DFT results

crystal, symmetry, case, observed, method, remark, result
MgAu2Sn, P4/mmm, -, -, r2SCAN meta-GGA, -, "density of states within about 0.2 eV of the Fermi level 0.315 states/eV per atom; Drude plasma energy (in the basal plane) 8.228 eV; resistivity times mean free path, ρλ (mean over directions) 9.005 10⁻¹⁶ Ω m²; resistivity times mean free path, ρλ (in the basal plane) 10.19 10⁻¹⁶ Ω m²"
BaSi2, P6/mmm, +1% axial strain in the [11-20] direction, -, BEEF-vdW, -, "density of states within about 0.2 eV of the Fermi level 0.621 states/eV per atom; mean Fermi velocity 5.464 10⁵ m/s; energy relative to the unstrained cell -0.489 meV/atom; uniaxial stress, positive in tension -0.173 GPa"
Pb2CuZnO4, P4/mmm, -, -, GGA-PBEsol, -, density of states within about 0.2 eV of the Fermi level 0.106 states/eV per atom
Sc3Ru2Al, P4/mmm, -, -, GGA-PBEsol, -, density of states within about 0.2 eV of the Fermi level 0.514 states/eV per atom; shear modulus (Hill average) 57.82 GPa; Young's modulus (Hill average) 149.6 GPa; elastic constant C11 218.0 GPa; elastic constant C12 79.15 GPa; elastic constant C13 86.81 GPa
SnAs, P6_3/mmc, -, -, GGA-PBEsol, -, "density of states within about 0.2 eV of the Fermi level 0.277 states/eV per atom; Drude plasma energy (mean over directions) 5.778 eV; Drude plasma energy (in the basal plane) 5.157 eV; Drude plasma energy (along c) 6.853 eV; resistivity times mean free path, ρλ (mean over directions) 16.62 10⁻¹⁶ Ω m²; resistivity times mean free path, ρλ (in the basal plane) 20.06 10⁻¹⁶ Ω m²"
Nb3CoAl3Si2, P-62m, -, -, PBEsol+SOC, -, density of states within about 0.2 eV of the Fermi level 0.463 states/eV per atom
TaMoW6, P4/mmm, -, -, WC, "doubtful: the k-mesh, or the interpolation on it, may be too coarse", density of states within about 0.2 eV of the Fermi level 0.391 states/eV per atom
V, Im-3m, R-3m before relaxation, -, HSE06 hybrid DFT, -, density of states within about 0.2 eV of the Fermi level 1.172 states/eV per atom; mean Fermi velocity 6.303 10⁵ m/s; energy relative to the bcc structure 0.00 meV/atom
CuFeSb, P4/nmm, -, "ordered moment = 1.5 μB (for Fe, neutron powder diffraction)", DFT-LDA, -, density of states within about 0.2 eV of the Fermi level 0.616 states/eV per atom; spin polarisation near the Fermi level -21.65 %; largest spin moment on one atom 2.234 μB
Ti2AlC MAX phase, P63/mmc, -, -, r2SCAN meta-GGA, -, density of states within about 0.2 eV of the Fermi level 0.333 states/eV per atom
TiTa2Nb3, P4/mmm, +3% axial strain in the [110] direction, -, GGA-PBEsol, -, "density of states within about 0.2 eV of the Fermi level 1.622 states/eV per atom; energy relative to the unstrained cell 4.830 meV/atom; uniaxial stress, positive in tension 2.896 GPa"
Mo2CuRh, P4/mmm, on the lattice of Mo2IrRh, -, GGA-PBEsol, -, "density of states within about 0.2 eV of the Fermi level 1.014 states/eV per atom; mean Fermi velocity 3.481 10⁵ m/s; Drude plasma energy (mean over directions) 5.805 eV; Drude plasma energy (in the basal plane) 5.971 eV; Drude plasma energy (along c) 5.458 eV; resistivity times mean free path, ρλ (mean over directions) 6.700 10⁻¹⁶ Ω m²"
Ta2RuAl, Immm, fixed Mo2RuAl cell, -, WC, -, density of states within about 0.2 eV of the Fermi level 0.631 states/eV per atom; mean Fermi velocity 4.150 10⁵ m/s
Sc3ZrO, Pm-3m, -, -, rSCAN, -, density of states within about 0.2 eV of the Fermi level 1.406 states/eV per atom
ScPdNi4, F-43m, "+3% uniaxial strain along [110], other dimensions held", -, GGA-PBEsol, -, "density of states within about 0.2 eV of the Fermi level 1.192 states/eV per atom; energy relative to the unstrained cell 10.08 meV/atom; uniaxial stress, positive in tension 8.218 GPa"
MgNbSb, P4/nmm, -, -, rSCAN, -, density of states within about 0.2 eV of the Fermi level 0.674 states/eV per atom
SnGe, P63mc, +1% uniaxial strain along [0001], -, mBEEF, -, density of states within about 0.2 eV of the Fermi level 0.021 states/eV per atom
LaZnSi, Imma, -, -, r2SCAN+rVV10, -, density of states within about 0.2 eV of the Fermi level 0.469 states/eV per atom
CdBi3N, Pm-3m, -, -, HISS, -, density of states within about 0.2 eV of the Fermi level 0.535 states/eV per atom
Gd3ScN, Pm-3m, -, -, HSE06 hybrid DFT, -, density of states within about 0.2 eV of the Fermi level 0.737 states/eV per atom; spin polarisation near the Fermi level 40.40 %; shear modulus (Hill average) 36.86 GPa; Young's modulus (Hill average) 93.78 GPa; elastic constant C11 99.94 GPa; elastic constant C12 52.98 GPa
RhSn2, I4/mcm, -, -, optB88-vdW, -, density of states within about 0.2 eV of the Fermi level 0.447 states/eV per atom
VFeF6, R-3, biaxially strained by -1% in the (0001) plane, -, GGA-PBEsol, -, "density of states within about 0.2 eV of the Fermi level 0.634 states/eV per atom; spin polarisation near the Fermi level -100 %; largest spin moment on one atom 3.764 μB; energy relative to the unstrained cell 0.265 meV/atom; mean in-plane stress, positive in tension -0.143 GPa"
CaIrSn, P4/nmm, "biaxially strained by +3% in the (001) plane, cell otherwise fixed", -, r2SCAN meta-GGA, -, "density of states within about 0.2 eV of the Fermi level 0.537 states/eV per atom; energy relative to the unstrained cell 23.77 meV/atom; mean in-plane stress, positive in tension 5.036 GPa"
MgTi5, P-6m2, at p = 10 GPa, -, r2SCAN meta-GGA, -, density of states within about 0.2 eV of the Fermi level 0.816 states/eV per atom